{"formula": "cubic Ti2LaKO6", "sg": "Fm-3m, no. 225", "xc": "DFT-PBE", "volume [A^3/atom]": 12}
{"formula": "trigonal SnCdCu2O4", "sg": "P-3m1, no. 164", "xc": "PW91", "magnetization M [μ_B/atom]": 0.0}
{"formula": "hexagonal CrSi2", "case": "at a pressure of 4.5 GPa", "xc": "DFT (LDA)", "lowest zone-center optical phonon frequency (negative if imaginary) [cm⁻¹]": 211.2}
{"formula": "ZrVN2", "sg": "P-3m1", "xc": "DFT (r2SCAN)", "remark": "doubtful", "volume [A^3/atom]": 11}
{"formula": "MgCd2CoO4", "sg": "Cm", "case": "-1.5% uniaxial strain along [001]", "xc": "MACE-MPA-0 (machine-learned potential)", "volume [A^3/atom]": 14}
{"formula": "trigonal GaAlCu2O4", "sg": "P-31m, no. 162", "xc": "revPBE", "remark": "doubtful", "direction-averaged hole mass mh (harmonic mean) [m_0]": 4.113}
{"formula": "ZnSc2S2Se2", "sg": "Cmm2", "xc": "DFT (r2SCAN)", "calculated Eg (direct) [eV]": 2.458}
{"formula": "orthorhombic TiO2", "sg": "Pnma, no. 62", "xc": "SevenNet-l3i5 (machine-learned potential)", "volume [A^3/atom]": 17, "experimental value": "TiO2 (P42/mnm): volume = 10.41 Å³/atom (diffraction)"}
{"formula": "rhombohedral ZnMg3O4", "sg": "R-3m, no. 166", "xc": "DFT-PBE", "calculated Eg (direct) [eV]": 3.362}
{"formula": "monoclinic SnCdPbTe3", "sg": "Cm, no. 8", "case": "+1.5% uniaxial strain parallel to [100]", "xc": "DFT-PBE", "strain energy [meV atom⁻¹]": 0.572, "axial stress under uniaxial loading (tensile positive) [GPa]": 0.355}
{"formula": "LuHf2Zr", "sg": "Pmm2", "xc": "DFT-PBEsol", "lowest zone-center optical phonon frequency (negative if imaginary) [cm⁻¹]": 69.12}
{"formula": "hexagonal AlP", "sg": "P63mc, no. 186", "case": "in the AlAs lattice", "xc": "DFT-PBE", "calculated Eg (direct) [eV]": 2.046, "experimental value": "unstrained AlP (zincblende, F-43m): smallest direct gap = 3.62 eV (300 K, excitonic gap, photoluminescence)"}
{"formula": "1T-PtSe2", "sg": "P-3m1", "xc": "MACE-MPA-0 (machine-learned potential)", "remark": "doubtful: it includes the strain energy of another functional's geometry", "formation energy from the elements [eV/atom]": -0.3}
{"formula": "monoclinic AlB7N8", "sg": "Cm, no. 8", "xc": "PBE+D3(BJ)", "calculated Eg (direct) [eV]": 2.026}
{"formula": "Sr2BiNbO6", "sg": "P4/mmm", "xc": "DFT-PBEsol", "volume [A^3/atom]": 15}
{"formula": "rock-salt TiC", "sg": "Fm-3m", "case": "at 2.5 GPa", "xc": "AM05", "average DOS within approximately ±0.2 eV of the Fermi level [states/eV per atom]": 0.150, "ħω_p (directional average) [eV]": 3.580, "orientation-averaged ρλ product [10⁻¹⁶ Ω m²]": 23.93}
{"formula": "orthorhombic Sn5Cd3O8", "sg": "Fmm2, no. 42", "xc": "rev-vdW-DF2", "formation energy from the elements [eV/atom]": -1.2}
{"formula": "tetrataenite (NiFe)", "case": "-1% uniaxial strain parallel to [110]", "xc": "DFT-PBEsol", "mean transverse normal strain [%]": 0.381}
{"formula": "tetragonal RuPbO3", "sg": "I4/mcm, no. 140", "xc": "SevenNet-l3i5 (machine-learned potential)", "volume [A^3/atom]": 13}
{"formula": "trigonal Hg2STe", "sg": "P3m1, no. 156", "xc": "DFT-PBE", "volume [A^3/atom]": 32}
{"formula": "rocksalt PbSe", "sg": "Fm-3m, no. 225", "case": "(001) plane strained biaxially by +1%", "xc": "PBE+rVV10L", "volume [A^3/atom]": 30, "experimental value": "unstrained PbSe (Fm-3m): volume = 28.67 Å³/atom (298 K, diffraction)"}
{"formula": "TaNbO5", "sg": "Pm", "xc": "DFT-PBE", "calculated E_gap [eV]": 1.8}
{"formula": "cubic BaClI", "sg": "F-43m, no. 216", "case": "in the SrClI lattice", "xc": "DFT-PBEsol", "average nearest-neighbor distance [Å]": 3.236, "mean Ba-site bond distance (CN = 8) [Å]": 3.236}
{"formula": "InBi", "sg": "P4/nmm", "case": "+2.4% uniaxial strain along [001], other dimensions held", "xc": "PBE+D3(BJ)", "remark": "doubtful: the pseudopotential, basis or grid may have caused an error; without LO-TO splitting", "ω_max(Γ) [cm⁻¹]": 123}